{"formula": "beryllium hexaaluminate", "sg": "P21/c", "xc": "MS2", "theoretical least direct gap [eV]": 5.98}
{"formula": "Y5Si3", "sg": "P63/mcm", "xc": "vdW-DF3-opt2", "lattice constant a [Å]": 8.408, "lattice constant c [Å]": 6.320, "lab value": "a = 8.403, c = 6.303 Å (Mn5Si3 type)"}
{"formula": "EuTiO3", "sg": "Pm-3m", "xc": "BLYP", "volume [Å³/atom]": 12.5, "lab value": "volume 11.91 Å³/atom (diffraction)"}
{"formula": "CoTiO3", "sg": "R-3", "xc": "GGA-PBE", "remark": "in its own antiferromagnetic order", "magnetic moment [μB/atom]": 0.00}
{"formula": "Pd2HfGa", "sg": "Fm-3m", "xc": "B3LYP", "magnetic moment [μB/atom]": 0.00}
{"formula": "delta-Y2S3", "sg": "P21/m", "case": "on the r2SCAN structure", "xc": "B3LYP", "theoretical least direct gap [eV]": 2.85, "lab value": "band gap 2.58 eV (monoclinic)"}
{"formula": "rock-salt lithium iodide", "xc": "GGA-PBEsol", "electronic permittivity": 4.34, "lab value": "electronic permittivity 3.8"}
{"formula": "cubanite (Fe2CuS3)", "xc": "r2SCAN+D3", "remark": "D3 may have made this false", "bulk modulus [GPa]": 73, "lab value": "bulk modulus 55.3 GPa (orthorhombic cubanite, single crystal, 300 K, single-crystal X-ray compression)"}